Zr2TiSn2Se10 (zirconium titanium tin selenide) in P3m1, No. 156, -2.4% strain along [1-100], no Poisson relaxation by HSE06+D3 => average nearest-neighbor distance 2.637 angstrom, minimum first-shell distance around Ti 2.563 angstrom, longest Ti bond length in the first coordination shell 2.587 angstrom
Ba-In-Al compound BaIn6Al2 in P4/mmm, No. 123 by HSE03+SOC (remark: doubtful) => density of states within about 0.2 eV of the Fermi energy 0.528 states/eV per atom
Fe-Co compound FeCo8 in I4/mmm, No. 139 by DFT (r2SCAN) => net magnetization 1.89 Bohr magnetons per atom
Mn-Ni-Ag compound MnNi5Ag6 in Immm, No. 71 by DFT (PBEsol) => density of states within about 0.4 eV of the Fermi energy 1.106 states/eV per atom, spin polarization P close to the Fermi level -27.33 %, VRH shear modulus G 51.60 GPa, E_VRH 139.2 GPa, maximum local spin moment 3.869 μB, VRH Poisson's ratio 0.348
Ca-Sc-Pb compound CaScPb6 in P4/mmm, No. 123 by DFT (PBEsol) => computed band-gap energy 0.00 eV
Rh4NiCu5 in P3m1, on the lattice of Co4NiCu5 by DFT (PBEsol) => density of states within about 0.2 eV of the Fermi energy 0.890 states/eV per atom, spin polarization P close to the Fermi level -9.85 %, maximum local spin moment 0.543 μB
NiB4 in R-3m, -1.6% biaxial strain in the (0001) plane by DFT (PBEsol) => cell volume per atom 7.1 Å³ per atom
hawleyite (CdS), +1% uniaxial deformation along [110] by DFT (PBEsol) => hole effective mass (harmonic mean over directions) 0.294 m_e, strain energy Es 0.385 meV/atom, σ (uniaxial, tension positive) 0.499 GPa; vs measured: unstrained CdS (P63mc): hole mass 0.8 m_e (300 K)
post-perovskite MgGeO3, under an applied pressure of 4 GPa by rigid-ion Morse (force field) => cell volume per atom 9.2 Å³ per atom; vs measured: MgGeO3 (C2/c) at ambient pressure: volume 10.88 Å³/atom (293 K, diffraction)
PdSiSe3 in C2/m, -2% uniaxial strain along [100] by r2SCAN+rVV10 => electron band mass 0.38 m_e
Sn7Si2C3 in P3m1, No. 156, under an applied pressure of 6 GPa by DFT (r2SCAN) => unit-cell edge length a 3.231 angstrom, unit cell dimension c 25.91 angstrom, density 6.543 g/cm3, average nearest-neighbor distance 2.317 angstrom, minimum first-shell distance around Sn 2.076 angstrom, longest Sn bond length in the first coordination shell 3.550 angstrom
Mg2Zn3S2Se3 in Imm2 by hybrid DFT (HSE06) => electron band mass 0.18 m_e
La3RhTe2 (lanthanum rhodium telluride) in I4/mmm, No. 139 by r2SCAN+SOC => density of states within about 0.2 eV of the Fermi energy 0.695 states/eV per atom
MgHg5SeTe5 in P3m1, No. 156, -2.25% strain along [1-100], no Poisson relaxation by DFT (r2SCAN) => average nearest-neighbor distance 2.774 angstrom, minimum first-shell distance around Mg 2.662 angstrom, longest Mg bond length in the first coordination shell 2.796 angstrom
Mg4CdZnS6 in P2/m, at 4 GPa by hybrid DFT (HSE06) => longest Mg bond length in the first coordination shell 2.596 angstrom, ΔV/V -4.340 %
ordered Mg0.4Zn0.6S0.6Te0.4 in R3m, No. 160 by DFT (r2SCAN) => ΔEf -1.03 eV per atom